At the PBEsol level, NiPt3Al4 (Im-3m) shows a B_0 of 194 GPa. According to PBEsol, Al4SbP3 (P-43m) has a B_0 of 76 GPa. At the WC level, MgCu2 (P6/mmm) shows a B_0 of 95 GPa. Measurements on MgCu2 (Fd-3m) find a bulk modulus of 88.8 GPa (single crystal, 200 K, adiabatic, from single-crystal elastic constants). At the PBEsol level, wurtzite AlN (under 4 GPa pressure) shows a B_0 of 217 GPa. When AlN (wurtzite, P63mc) at ambient pressure is measured, the bulk modulus is 207.9 GPa. According to PBEsol, Y3PbC (Pm-3m) has a B_0 of 85 GPa. At the PBEsol level, 2H-SiC (P6_3mc) (-1.5% biaxial strain parallel to (0001)) shows a B_0 of 246 GPa. Experiment gives unstrained SiC (phase not stated) a bulk modulus of 214 GPa (ceramic, armour-grade tile, density 3.152 g/cm3, ultrasonic). At the PBEsol level, Li2ZnGe (F-43m) shows a B_0 of 55 GPa. According to PBEsol, cubic InP (F-43m) has a B_0 of 67 GPa. Experimentally, InP (F-43m) has a bulk modulus of 71.1 GPa (zincblende, ultrasonic).